{"compound": "Na2VIO7", "space_group": "P-1", "method": "r²SCAN+U", "formation energy per atom [eV per atom]": -1.52}
{"compound": "Ca2CrWO6", "space_group": "P21/c", "method": "r²SCAN+U+rVV10", "magnetic moment [Bohr magnetons per atom]": 0.00}
{"compound": "EuPt2Al2", "space_group": "#139", "method": "r²SCAN", "formation energy per atom [eV per atom]": -1.14}
{"compound": "RbCrO2", "space_group": "#122", "method": "r²SCAN+U", "highest magnetic moment on any atom [Bohr magnetons]": 2.39, "magnetization [T]": 0.53, "absolute spin polarisation at the Fermi level [%]": 100, "energy of the lowest non-ferromagnetic order relative to the ferromagnetic state [meV per magnetic atom]": 20}
{"compound": "Rb8LaFe", "space_group": "#164", "method": "r²SCAN", "volume per atom [Å^3/atom]": 72.8}
{"compound": "Fe2O(AsO4)", "space_group": "#14", "method": "r²SCAN+U", "formation energy per atom [eV per atom]": -1.56}
{"compound": "Si3(NH3)Cl11N", "space_group": "#146", "method": "r²SCAN+D4", "formation energy per atom [eV per atom]": -1.07}
{"compound": "cuprous ferrite", "space_group": "#33", "experiment": "CuFeO2 (delafossite, rhombohedral, R-3m): saturation moment per atom = 1.25 μB (powder, in a saturating field, 8 K, pulsed-field magnetization)", "method": "r²SCAN+rVV10", "magnetic moment [Bohr magnetons per atom]": 0.00}
{"compound": "europium orthosilicate", "space_group": "#11", "experiment": "Eu2SiO4 (Pnma): volume = 14.10 Å³/atom (diffraction)", "method": "PBE", "volume per atom [Å^3/atom]": 15.3}
{"compound": "strontium manganite", "space_group": "#221", "system": "double counting: following, kelvin: 600", "method": "PBEsol+DMFT at 600 K with no U on the anions", "relative DMFT spectral weight of the magnetic ions at the poorer gap edge (taken as 0 for no gap or a gap set by a wide band) [%]": 50}
{"compound": "Cs3Co2(ClO4)Cl6", "space_group": "#35", "method": "r²SCAN", "remark": "the magnetic order is undecided", "highest magnetic moment on any atom [Bohr magnetons]": 2.59, "magnetization [T]": 0.17, "energy of the lowest non-ferromagnetic order relative to the ferromagnetic state [meV per magnetic atom]": 0.0}
{"compound": "antimony(III) oxyfluoride", "space_group": "#11", "method": "PBE", "magnetic moment [Bohr magnetons per atom]": 0.00}
{"compound": "BaSiSe3", "space_group": "#12", "method": "HSE06", "calculated energy band gap [eV]": 2.96}
{"compound": "AsPTe3", "space_group": "#1", "method": "HSE06+D3", "volume per atom [Å^3/atom]": 27.6}
{"compound": "Ag5Pb2O6", "space_group": "#12", "method": "r²SCAN", "formation energy per atom [eV per atom]": -0.47}
{"compound": "magnesium silicide", "space_group": "#63", "experiment": "Mg2Si (Fm-3m): formation enthalpy = -67 kJ/mol", "method": "PBE", "formation energy per atom [eV per atom]": 0.05}
{"compound": "MoCoSi", "space_group": "#62", "method": "r²SCAN", "highest magnetic moment on any atom [Bohr magnetons]": 0.66, "magnetization [T]": 0.28, "absolute spin polarisation at the Fermi level [%]": 34, "energy of the lowest non-ferromagnetic order relative to the ferromagnetic state [meV per magnetic atom]": 8}
{"compound": "V2O3H(OH)2", "space_group": "#12", "method": "r²SCAN", "magnetic moment [Bohr magnetons per atom]": 0.30}
{"compound": "CaBiO2I", "space_group": "#11", "method": "r²SCAN+rVV10", "theoretical density [g/cm3]": 5.98, "formation energy ΔEcp relative to the most competing phases [meV per atom]": 35, "cohesive energy [eV per atom]": 4.39}
{"compound": "Tb4Co7Ge6", "space_group": "#229", "method": "PBE", "remark": "4f moments left out", "magnetic moment [Bohr magnetons per atom]": 0.00}
{"compound": "BaPb2Cl6", "space_group": "#143", "method": "r²SCAN+rVV10", "theoretical density [g/cm3]": 5.34, "formation energy ΔEcp relative to the most competing phases [meV per atom]": 13, "cohesive energy [eV per atom]": 3.78}
{"compound": "LiMg2Ga", "space_group": "#225", "experiment": "volume = 17.72 Å³/atom (diffraction)", "method": "r²SCAN", "volume per atom [Å^3/atom]": 18.1}
{"compound": "thorium diarsenide", "space_group": "#129", "experiment": "volume = 23.86 Å³/atom (diffraction)", "method": "r²SCAN", "volume per atom [Å^3/atom]": 24.2}
{"compound": "K2ZnS2", "space_group": "#72", "method": "an optimally tuned hybrid (PBE-based)", "tuned SR EXX fraction [%]": 35.4, "mean-square spread of the Wannier orbital chosen for optimal tuning [Å²]": 5.60}
{"compound": "Ac2CoMnO6", "space_group": "P4/mmm", "method": "r²SCAN+U", "theoretical density [g/cm3]": 8.98, "formation energy ΔEcp relative to the most competing phases [meV per atom]": 38, "DOS(EF) [per eV per atom]": 0.08}
{"compound": "CrTi2O5", "space_group": "#65", "experiment": "CrTi2O5 (C2/c): volume = 10.37 Å³/atom (diffraction)", "method": "r²SCAN+U", "volume per atom [Å^3/atom]": 12.7}
{"compound": "AlICl2", "space_group": "C2/m", "method": "r²SCAN+D4", "theoretical density [g/cm3]": 2.70, "formation energy ΔEcp relative to the most competing phases [meV per atom]": 50}
{"compound": "K2OsCl4F2", "space_group": "I4/mmm", "method": "r²SCAN+rVV10", "magnetic moment [Bohr magnetons per atom]": 0.00}
{"compound": "Rb2KAlF6", "space_group": "#225", "method": "r²SCAN", "ion-clamped dielectric constant (r²SCAN)": 1.98}
{"compound": "Mo5Ni4As4", "space_group": "#87", "system": "non-spin-polarized", "method": "PBE", "formation energy per atom [eV per atom]": -0.15}
{"compound": "calcium selenogallate", "space_group": "#82", "method": "rev-vdW-DF2", "formation energy per atom [eV per atom]": -0.95}
{"compound": "K6FeCrS6", "space_group": "#8", "method": "r²SCAN", "volume per atom [Å^3/atom]": 28.3}